DFT results

DFT-PBEsol run on CoPd (space group P-6m2), uniaxial [11-20] strain of +2.4% finished: DOS near E_F (about ±0.2 eV) = 1.048 states/eV per atom, average v_F = 3.239 10⁵ m/s, spin polarization around the Fermi energy = -73.81 %, highest spin magnetic moment among all atomic sites = 1.919 μ_B, strain-induced change in total energy = 4.950 meV/atom, tension-positive uniaxial stress = 4.939 GPa; vs experiment: unstrained CoPd (alloy, Fm-3m): ordered moment 2 μB (for Co, neutron diffuse scattering)